DFT results

[DFT-r2SCAN] EuGa₂Se₄ in Fddd: a-axis lattice constant = 12.820 Å, b-axis length = 21.383 Å, unit-cell parameter c = 21.668 Å; vs measured: a = 12.736, b = 21.336, c = 21.579 Å (diffraction, on the paper's own axes)